Calculated properties

r2SCAN+rVV10 gives the (110) surface of rock-salt SnSe in Fm-3m (18.9 Å film) a theoretical energy band gap of 0.00 eV. When bulk SnSe (orthorhombic GeS type, Pnma) is measured, the band gap is 0.9 eV. DFT-PBEsol gives a neutral Cu vacancy in CoCu2Al3 in P4/mmm (24-atom cell, from the pure elements) a formation energy of 0.33 eV. DFT-HSE06 predicts that a sheet of tetradymite-type Sb2SeTe2 in R-3m (2 layers) has a theoretical smallest direct gap of 0.654 eV. When bulk Sb2SeTe2 (R-3m) is measured, the band gap is 0.34 eV (296 K, optical transmission). DFT-PBE gives a (11-20)-oriented surface of hexagonal CoAg in P-6m2 (8.1 Å thick film) a spin polarization near E_F of -68.12 % and a largest on-site spin moment of 1.809 Bohr magnetons. DFT-PBEsol predicts that orthorhombic GaAlSbAs in I212121 has a B_0 of 61 GPa. PBEsol+D3(BJ) predicts that rock salt tin monoarsenide (remark: doubtful) has an electronic density of states near the Fermi level (within about 0.2 eV) of 0.333 states/eV per atom. HSEsol predicts that a sheet of InGaSSe in P-3m1 (3 layers) (remark: doubtful) has a VBM depth below vacuum of 6.28 eV. DFT-PBE gives a (001) surface slab of copper (ca. 7 Å thick, outermost copper exchanged for tin) a workfunction of 3.66 eV.